Simulation summary

## Gd7Ti5O20 (space group P1)
DFT (r2SCAN) results
average volume per atom: 14 Å³ per atom

## pyrochlore Y2Ti2O7 (space group Fd-3m)
DFT (r2SCAN) results
bulk modulus: 204 GPa
measured: bulk modulus = 170.7 GPa (single crystal, resonant ultrasound spectroscopy)

## Mg2Pt3O8 (space group R-3m)
DFT (r2SCAN) results
crystal density: 8.23 g cm⁻³
energy of cohesion: 4.54 eV atom⁻¹

## Ni12 Sc1 Ti3 (space group Im-3m)
DFT (r2SCAN) results
bulk modulus: 199 GPa